First-principles data

We ran r2SCAN+rVV10 on Ruddlesden-Popper Ba3Zr2S7 [No. 139] and found that its net magnetic moment μ is 0.00 Bohr magnetons per atom.

We ran r2SCANh on calcium metagermanate wollastonite [No. 2] and found that its computed band-gap energy is 5.22 eV.

When Ba2(CN2)Cl2 [No. 12] is calculated with hybrid DFT (HSE06), the computed band-gap energy is 5.13 eV.

When chalcopyrite-type NaPN2 is calculated with DFT (r2SCAN), the r2SCAN high-frequency relative permittivity is 3.78.

We ran hybrid DFT (HSE06) on Ag5SbS4 [No. 9] and found that its computed band-gap energy is 1.51 eV. When Ag5SbS4 (stephanite, Cmc21) is measured, the band gap is 1.6 eV.

We ran DFT (r2SCAN) on K2Si4O9 [P-1] and found that its BTE-calculated LTC along the a axis at room temperature using r2SCAN is 2.14 W/m-K, its lattice thermal conductivity along the b axis at room temperature (BTE, r2SCAN) is 0.81 W/m-K, its c-axis lattice thermal conductivity at room temperature from the Boltzmann transport equation with r2SCAN is 1.10 W/m-K, its Λ_50 at room temperature (phonon BTE, r2SCAN) is 1.8 nm, its Tr(κ_L)/3 of the isotopically pure material at room temperature (BTE, r2SCAN functional) is 1.43 W/m-K and its r2SCAN BTE 4ph share of heat-carrying phonon scattering at room temperature is 25.0 %.

We ran DFT (r2SCAN) on Hf3Al4C6 [No. 166] and found that its net magnetic moment μ is 0.00 Bohr magnetons per atom.

We ran DFT (r2SCAN) on TmNi4Cd [F-43m] (remark: 4f levels left out) and found that its computed band-gap energy is 0.00 eV.

We ran r2SCAN+rVV10, from the optical spectrum on ScMgIn [P63/mmc] and found that its plasma frequency of the Drude term is 3.01 eV.

We ran DFT (r2SCAN) on cristobalite-type BPO4 [I-4] and found that its r2SCAN high-frequency relative permittivity is 2.53. In experiments on it, the electronic permittivity is 2.7 (tetragonal I-4, single crystal, in the basal plane, 300 K, FTIR reflectivity).

When AuVO4 [No. 2] is calculated with r2SCAN+U, the net magnetic moment μ is 0.00 Bohr magnetons per atom.

When Nb2O5 [Cmmm] is calculated with MPB, on r2SCAN with the gap of HSE06, the shortest anomalous-dispersion wavelength λ_min of a waveguide is 766 nm.

When the (310) surface of Mn2Co5SiB2 [P4/mbm] is calculated with DFT (r2SCAN), the surface energy σ is 2.59 J/m2.

When triclinic bismuth nickel oxide is calculated with r2SCAN+U, the mass per unit volume is 8.87 g/cm³ and the energy above the convex hull of competing phases is 26 meV atom⁻¹.

We ran r2SCAN's bands fitted to HSE06's (with spin-orbit coupling) on ZnBeGe2N4 [No. 7] (temperature: 900, bands: hse06, carriers: electrons, doping: 19) and found that its electronic band gap used (HSE06 hybrid functional, spin-orbit effects included) is 3.99 eV.

We ran a photodiode's simulation (drift-diffusion, with HSE06's gap and AMSET on r2SCAN's bands) on CaB2C2 [No. 140] and found that its photodiode cut-off frequency is 7.72 GHz, its bandwidth-efficiency product is 3.31 GHz, its saturation current density J_sat is 1860.2 A/cm² and its QE (λ = 670 nm) is 43 %.

When In2GeSe [I-42d] is calculated with hybrid DFT (HSE06), the computed min. direct gap is 0.48 eV.

When Nb9Mo7 [P4/mmm] (spin-orbit: if heavy) is calculated with phonons alone in r2SCAN, at 300 K, the intrinsic (phonon-limited) resistivity ρ_e-ph at room temperature (r²SCAN plus SOC correction, if any) is 6.99 uOhm cm and the r2SCAN electron mean free path at room temperature, including any spin-orbit correction is 10.9 nm.

When KLaTe2 [No. 166] is calculated with DFT (r2SCAN), the formation energy per atom is -1.77 eV atom⁻¹.

We ran DFT (r2SCAN) on Sc2Al [No. 194] and found that its mean atomic volume is 21.3 Å³/atom.

We ran DFT (r2SCAN) on a (10-14)-oriented V3MoO6 surface [No. 155] and found that its surface energy σ is 1.41 J/m2.

When La6Ge3N2 [I4/mmm] is calculated with hybrid DFT (HSE06), the mean atomic volume is 27.2 Å³/atom.

When AgGaGeSe4 [No. 82] is calculated with G0W0@r2SCAN, with spin-orbit coupling where it matters, averaged at 300 K, over all directions, the avg. m_h* at the G0W0 level is 1.177 m₀.

We ran r2SCANh on K2Zn6O7 [No. 136] and found that its formation energy per atom is -1.62 eV atom⁻¹.

When a (100)-oriented GeSeS surface [No. 14] is calculated with DFT (r2SCAN), the surface energy σ is 0.04 J/m2.

When Ag2MgSnS4 [No. 111] is calculated with r2SCAN+rVV10, the mass per unit volume is 4.30 g/cm³, the energy above the convex hull of competing phases is 45 meV atom⁻¹ and the crystal binding energy relative to isolated atoms is 3.63 eV atom⁻¹.

When Au2GeTe2Se [No. 44] is calculated with r2SCAN+rVV10, the modulus of elasticity in shear is 14 GPa and the modulus of elasticity is 40 GPa.

We ran DFT (r2SCAN) on a (011)-oriented Pd2InAs surface [No. 14] and found that its surface energy σ is 0.95 J/m2.

We ran r2SCAN+rVV10 on MgPd3As [C2/m] and found that its modulus of elasticity in shear is 42 GPa and its modulus of elasticity is 115 GPa.

We ran DFT (r2SCAN) on MnP-type PdSn and found that its net magnetic moment μ is 0.00 Bohr magnetons per atom.

We ran r2SCAN+rVV10 on the (112) surface plane of Cu2MgSnS4 (copper magnesium tin sulfide) [No. 82] (remark: may be polar) and found that its surface energy σ is 0.70 J/m2.

When the (10-12) surface plane of MoB3 (molybdenum triboride) [No. 166] is calculated with DFT (r2SCAN), the electron work function is 5.07 eV.